DFT results

optB86b-vdW+U run on CdMn3Se4 (P3m1), (0001) in-plane biaxial strain of +1.6% finished: maximum atom-resolved spin moment = 4.603 μB
PBE+U run on AgFeF4 (P2_1/c) finished: maximum atom-resolved spin moment = 4.400 μB
r2SCAN run on CoVO2F4 (P3_1) finished: maximum atom-resolved spin moment = 2.930 μB
PBE+U run on Li3CuV2O6 (C2/m) finished: maximum atom-resolved spin moment = 1.070 μB
PBEsol run on BaSrFeBiO6 (F-43m), uniaxial strain ε = -0.5% along [110] (remark: not the ground state) finished: maximum atom-resolved spin moment = 2.281 μB, strain energy per atom = -0.386 meV/atom, tension-positive uniaxial stress = 0.625 GPa
PBE+U run on Pb3NiRhO6 (R-3c) finished: maximum atom-resolved spin moment = 1.750 μB
PBE run on NiWO4 (P2/c), spins alternating (100) planes finished: maximum atom-resolved spin moment = 1.510 μB, E − E(FM start) = -30.94 meV per Ni atom [observed: NiWO4 (P2/c): ordered moment = 2.25 μB (single crystal, for Ni, single-crystal neutron diffraction)]
PBE run on cubic perovskite RbFeF3 (remark: not the ground state) finished: maximum atom-resolved spin moment = 3.485 μB [observed: ordered moment = 4.3 μB (perovskite, for Fe, neutron diffraction)]
PBE+U run on K2NiVF8 (P2/c) finished: maximum atom-resolved spin moment = 1.840 μB
HSE06 run on Zn3Cu5O8 (P4mm) finished: maximum atom-resolved spin moment = 0.745 μB
r2SCAN run on AgCrSe2 (R-3m) finished: maximum atom-resolved spin moment = 3.197 μB [observed: AgCrSe2 (R3m): ordered moment = 2.7 μB (for Cr, neutron diffraction)]
PBE+U run on Ba5Cr2BiO10 (I4/mmm) finished: maximum atom-resolved spin moment = 2.610 μB
rVV10 run on MgNiS2 (Fd-3m), same cell size and shape as MnNiS2 (remark: doubtful) finished: maximum atom-resolved spin moment = 0.723 μB
r2SCAN run on Mg2CoF6 (P-31c) finished: maximum atom-resolved spin moment = 2.760 μB
r2SCAN run on Fe4TiMnO8 (Imm2) finished: maximum atom-resolved spin moment = 4.310 μB
HSE06 run on MnS (I-4m2), +2% biaxial strain in the (001) plane, other dimensions held finished: maximum atom-resolved spin moment = 4.408 μB [observed: unstrained MnS (α, Fm-3m): ordered moment = 5 μB (for Mn, 4.2 K)]